Computed values

When Ag₃Au₂In₃ (Pmm2, orthorhombic) (4 GPa) is calculated with LAK, the volume is 20.2 Å3/atom.
When Al2AsSb (R3m) is calculated with GGA-PBE, the volume is 26.8 Å3/atom.
We ran GGA-PBE on CsCl-type CuZr and found that its volume is 17.4 Å3/atom.
We ran MACE-MPA-0 (machine-learned potential) on alpha′-NaO₅V₂ and found that its volume is 13.5 Å3/atom. As measured, it has a volume of 12.12 Å³/atom (diffraction).
When AlGa₂N₃ (Cmc2₁, orthorhombic) is calculated with MACE-MPA-0 (machine-learned potential), the volume is 11.4 Å3/atom.
We ran PET-OMat-S (machine-learned potential) on tetragonal Fe2As (P4/nmm) (+1.5% biaxial strain in the (001) plane) and found that its volume is 13.6 Å3/atom. Measurements on unstrained Fe2As (P4/nmm) find a volume of 13.10 Å³/atom (diffraction).
When O₆Si₂Sn (C2, monoclinic) is calculated with MACE-MPA-0 (machine-learned potential), the volume is 14.9 Å3/atom.
When Ag₃GeSnZn₃ (Pm, monoclinic) is calculated with GGA-PBEsol, the volume is 17.2 Å3/atom.
We ran vdW-DF-C09 on H₂LiN (Fddd, orthorhombic) and found that its volume is 7.7 Å3/atom. In the lab, H2LiN (I-4) shows a volume of 8.13 Å³/atom (diffraction).
When InIrPt₂ (P4/mmm, tetragonal) is calculated with GGA-PBEsol, the volume is 15.7 Å3/atom.
When AlGaNSb (P3m1, trigonal) is calculated with SevenNet-l3i5 (machine-learned potential), the volume is 17.8 Å3/atom.
We ran GGA-PBE on HfS₈Ti₂V (Pmmm, orthorhombic) (ε_biax = +2% in the (100) plane) and found that its volume is 20.7 Å3/atom.
When Zr2Ag (I4/mmm) is calculated with MACE-MPA-0 (machine-learned potential), the volume is 21.5 Å3/atom. Experiment gives Zr2Ag (I4/mmm) a volume of 21.08 Å³/atom (diffraction).
We ran GGA-PBEsol on HfNbO₄ (P2₁, monoclinic) and found that its volume is 10.6 Å3/atom.
When C₄GeSi₄Sn (Imm2, orthorhombic) (ε_biax = +2% in the (001) plane) is calculated with DFT-LDA, the volume is 13.0 Å3/atom.
We ran GGA-PBEsol on corundum-type Mg₄O₉Ta₂ (ε_biax = +3% in the (11-20) plane) and found that its volume is 11.2 Å3/atom. In experiments on unstrained Mg4O9Ta2 (P-3c1), the volume is 10.82 Å³/atom (diffraction).